B2 In1 N4 Y1 [Cm, #8], at 10 GPa / MACE-MPA-0 (machine-learned potential) (remark: without LO-TO splitting) / maximum zone-center phonon frequency (no LO-TO splitting): 1294 cm⁻¹
ordered In₀.₅Al₀.₅P [P4̄m2, #115] / GFN1-xTB (tight binding) (remark: without LO-TO splitting) / maximum zone-center phonon frequency (no LO-TO splitting): 368 cm⁻¹
ordered Hf₀.₅Ti₀.₅N [P3̄m1, #164] / PET-OMat-S (machine-learned potential) (remark: without LO-TO splitting) / maximum zone-center phonon frequency (no LO-TO splitting): 507 cm⁻¹
copper monoxide [P4₂/mmc, #131], -1.2% uniaxial strain along [001] / DFT (PBE) (remark: without LO-TO splitting) / maximum zone-center phonon frequency (no LO-TO splitting): 537 cm⁻¹; vs expt.: unstrained CuO (monoclinic tenorite, C2/c): highest zone-centre phonon = 633.5 cm⁻¹ (powder, in situ Raman)
indium gallium aluminum nitride In₂GaAl₃N₆ [Cm, #8] / MACE-MPA-0 (machine-learned potential) (remark: without LO-TO splitting) / maximum zone-center phonon frequency (no LO-TO splitting): 746 cm⁻¹
cubic perovskite barium metastannate, -1% uniaxial strain along [111] / CHGNet 0.3.0 (machine-learned potential) (remark: without LO-TO splitting) / maximum zone-center phonon frequency (no LO-TO splitting): 531 cm⁻¹; vs expt.: BaSnO3 (cubic perovskite, Pm-3m): highest zone-centre phonon = 723 cm⁻¹ (single crystal, LO3 mode, flux-grown, far-IR spectroscopy)
Cu2AuSn [F-43m] / DFT (PBEsol) (remark: without LO-TO splitting) / maximum zone-center phonon frequency (no LO-TO splitting): 152 cm⁻¹
rock salt lanthanum monoantimonide, +0.5% biaxial strain in the (001) plane / revPBE+D3(BJ)-ATM (remark: without LO-TO splitting) / maximum zone-center phonon frequency (no LO-TO splitting): 131 cm⁻¹
C1 Hf1 Mo2 N2 [P3m1, #156] / PET-OMAD-S (machine-learned potential) (remark: without LO-TO splitting) / maximum zone-center phonon frequency (no LO-TO splitting): 668 cm⁻¹
WSiO4 [F-43m] / PET-OMat-S (machine-learned potential) (remark: without LO-TO splitting) / maximum zone-center phonon frequency (no LO-TO splitting): 1061 cm⁻¹
bismuth oxyselenide [I4/mmm, #139], +4.5% uniaxial strain along [001], other dimensions held / DFT (PBEsol) (remark: without LO-TO splitting) / maximum zone-center phonon frequency (no LO-TO splitting): 424 cm⁻¹
potassium mercury bromide KHgBr₃ [R3c, #161] / PET-OMat-S (machine-learned potential) (remark: without LO-TO splitting) / maximum zone-center phonon frequency (no LO-TO splitting): 145 cm⁻¹
Fe₄Co₃Pt intermetallic [P4/mmm, #123] / MACE-MPA-0 (machine-learned potential) (remark: without LO-TO splitting) / maximum zone-center phonon frequency (no LO-TO splitting): 258 cm⁻¹
ordered Ca₀.₅Sr₀.₅ZrO₃ [P4/mmm, #123] / rigid-ion Morse (force field) (remark: without LO-TO splitting) / maximum zone-center phonon frequency (no LO-TO splitting): 950 cm⁻¹
ordered BiSbSe₁.₅Te₁.₅ [Cm, #8] / PET-OMat-S+D3(BJ) (machine-learned potential) (remark: without LO-TO splitting) / maximum zone-center phonon frequency (no LO-TO splitting): 197 cm⁻¹
hafnium niobium carbide Hf₅Nb₃C₈ [P4mm, #99] / SevenNet-l3i5 (machine-learned potential) (remark: without LO-TO splitting) / maximum zone-center phonon frequency (no LO-TO splitting): 658 cm⁻¹